{"compound": "chalcopyrite CuGaSe2", "space_group": "I-42d", "system": "+0.75% biaxial strain in the (110) plane", "experiment": "unstrained CuGaSe2 (I-42d): highest zone-centre phonon = 257 cm⁻¹ (polarised infrared reflectivity)", "method": "DFT-PBEsol", "remark": "without LO-TO splitting", "highest zone-center phonon frequency [cm-1]": 241}
{"compound": "cubic Pb3SnO", "space_group": "Pm-3m", "method": "hybrid DFT (HSE06)", "formation energy [eV/atom]": -0.2}